According to PBEsol, rutile TiO₂ in P4₂/mnm, tetragonal has a theoretical energy band gap of 1.86 eV. In the lab, TiO2 (P42/mnm) shows a band gap of 3.03 eV (rutile, direct forbidden).

At the HSE06 level, luzonite-type In3GaAs4 in P-43m (+3% biaxial strain in the (001) plane, other dimensions held) (remark: doubtful: the step to a band edge, which was taken from another method's bands, may not hold here) shows a theoretical energy band gap of 0.00 eV. Experimentally, unstrained In3GaAs4 (alloy, F-43m) has a band gap of 0.57 eV (13 K, photoluminescence).

At the PBE level, the silver palladium iron oxide AgPd₂FeO₄ in C2/m, monoclinic shows a theoretical energy band gap of 0.00 eV.

At the HSEsol level, the sodium indium chloride NaInCl₄ in P3m1, trigonal shows a theoretical energy band gap of 1.19 eV.

According to PBE0@PBE, ordered GaSe₀.₂₅S₀.₇₅ in P3m1, trigonal has a theoretical energy band gap of 2.78 eV.

According to PBEsol, CaPbTi2O6 in P4/mmm (at 4 GPa) has a theoretical energy band gap of 1.96 eV.

According to PBEsol, Ni₃PdGe₂Si₂ in Pm, monoclinic (-1% biaxial strain in the (001) plane) has a theoretical energy band gap of 0.00 eV.

At the HSE06 level, a 2D sheet of lead oxide PbO shows a theoretical energy band gap of 3.52 eV.

According to PBEsol, a 2D sheet of CdH₂O₂ has a theoretical energy band gap of 2.22 eV.

According to GW (G₀W₀@PBE), wurtzite AlAs in P6₃mc, hexagonal has a theoretical energy band gap of 2.31 eV. In experiments on AlAs (F-43m), the band gap is 2.16 eV (298 K).

At the GW (G₀W₀@PBE) level, ordered WS₀.₅Se₁.₅ in P3m1, trigonal shows a theoretical energy band gap of 1.11 eV.

According to PBE, Al₂NAs in Pmn2₁, orthorhombic (-1% uniaxial strain along [100]) has a theoretical energy band gap of 0.00 eV.

According to WC, AlB2-type YB₂ (+1.6% biaxial strain in the (0001) plane) has a theoretical energy band gap of 0.00 eV. In the lab, unstrained YB2 (P6/mmm) shows a band gap of 0 eV (metallic, no gap).

According to PBEsol, ordered Ba₀.₅Sr₀.₅PbO₃ in Imm2, orthorhombic (+3% shear strain between [100] and [010]) has a theoretical energy band gap of 0.40 eV.

At the HSE06 level, BaCa2Bi2 in Cmc21 (remark: doubtful: the step to a band edge, which was taken from another method's bands, may not hold here) shows a theoretical energy band gap of 0.26 eV.

At the PBE level, SnSi2 in P3m1 (-3.6% biaxial strain in the (0001) plane, other dimensions held) shows a theoretical energy band gap of 0.00 eV.

At the PBE+D3(BJ) level, ordered Mg₀.₂₅Cd₀.₅Zn₀.₂₅O in Pm, monoclinic shows a theoretical energy band gap of 0.58 eV.

At the r²SCAN level, GeSi₆C in Pm, monoclinic (+2.4% uniaxial strain along [010]) shows a theoretical energy band gap of 0.00 eV.

At the GFN1-xTB (tight binding) level, SnSi₃CGe₃ in Cm, monoclinic (+1.5% biaxial strain in the (100) plane, other dimensions held) shows a theoretical energy band gap of 0.00 eV.

At the GW (G₀W₀@LDA) level, the scandium indium gallium nitride ScInGaN₃ in P3m1, trigonal shows a theoretical energy band gap of 2.61 eV.

According to HSE06, the mercury telluride HgTe in F-43m, cubic (at 1 GPa) has a theoretical energy band gap of 0.00 eV. Experimentally, HgTe (F-43m) at ambient pressure has a band gap of 0 eV (a semimetal, at an unstated temperature).

At the PBE0 level, SnPb₇S₄Se₄ in Cmmm, orthorhombic (-1.5% biaxial strain in the (100) plane, other dimensions held) shows a theoretical energy band gap of 0.00 eV.

According to HSEsol, the gadolinium cerium oxide Gd₃CeO₄ in Amm2, orthorhombic has a theoretical energy band gap of 0.00 eV.

At the GW (G₀W₀@PBE) level, ordered GaTe₀.₂₅Se₀.₇₅ in P3m1, trigonal (-3% biaxial strain in the (0001) plane) shows a theoretical energy band gap of 1.00 eV.